DFT-PBEsol predicts that cubic KTaO3 (Pm-3m) (uniaxial strain ∥ [111]: +1%) (remark: without LO-TO splitting) has a highest optical phonon frequency at Γ of 530 cm^-1. Experimentally, unstrained KTaO3 (Pm-3m) has a highest zone-centre phonon of 543 cm⁻¹ (powder, 300 K, infrared reflectivity). r2SCAN+D3(BJ) gives orthorhombic Sc3VO4Br4 (Fmm2) (remark: without LO-TO splitting) a highest optical phonon frequency at Γ of 660 cm^-1. DFT-PBEsol gives Cs2Y2MgZnSe6 (Amm2) (remark: without LO-TO splitting) a highest optical phonon frequency at Γ of 336 cm^-1. DFT (r2SCAN) gives AgAlSiS4 (I-4) (remark: without LO-TO splitting) a highest optical phonon frequency at Γ of 507 cm^-1. PET-OMAD-S (machine-learned potential) predicts that HgZnSSe (R3m) (-0.5% biaxial strain in the (0001) plane) (remark: without LO-TO splitting) has a highest optical phonon frequency at Γ of 294 cm^-1. HSE12s gives tetragonal TiNb2N (P4/nmm) (remark: without LO-TO splitting) a highest optical phonon frequency at Γ of 655 cm^-1. DFT (r2SCAN) gives CaMg2P2O8 (P-3) (remark: without LO-TO splitting) a highest optical phonon frequency at Γ of 1197 cm^-1. rVV10 gives monoclinic AuTlBr4 (C2/m) (-2.25% (010) biaxial strain) (remark: without LO-TO splitting) a highest optical phonon frequency at Γ of 223 cm^-1. DFT-PBEsol gives Y2Ni2Ga (Immm) (remark: without LO-TO splitting) a highest optical phonon frequency at Γ of 217 cm^-1. DFT (LDA) gives NiAs-type TiSe (+1% (11-20) biaxial strain) (remark: without LO-TO splitting) a highest optical phonon frequency at Γ of 275 cm^-1. hybrid DFT (HSE06) gives cubic MgYZnGa (F-43m) (remark: without LO-TO splitting) a highest optical phonon frequency at Γ of 211 cm^-1. DFT-PBEsol predicts that tetragonal NiPt5Fe2 (I4/mmm) (-3.6% (001) biaxial strain, out-of-plane dimension fixed) (remark: without LO-TO splitting) has a highest optical phonon frequency at Γ of 273 cm^-1. DFT (r2SCAN) gives monoclinic Cs4SiGeS6 (Cm) (pressurized to 2 GPa) (remark: without LO-TO splitting) a highest optical phonon frequency at Γ of 595 cm^-1. DFT (r2SCAN) predicts that rhombohedral In4Al3N2Sb5 (R3m) (remark: without LO-TO splitting) has a highest optical phonon frequency at Γ of 689 cm^-1. DFT (r2SCAN) predicts that tetragonal Pb2CdSnTe4 (P4mm) (-2.4% (110) biaxial strain, out-of-plane dimension fixed) (remark: without LO-TO splitting) has a highest optical phonon frequency at Γ of 132 cm^-1. DFT-PBEsol predicts that tetragonal MoPt2 (I4/mmm) (remark: without LO-TO splitting) has a highest optical phonon frequency at Γ of 174 cm^-1.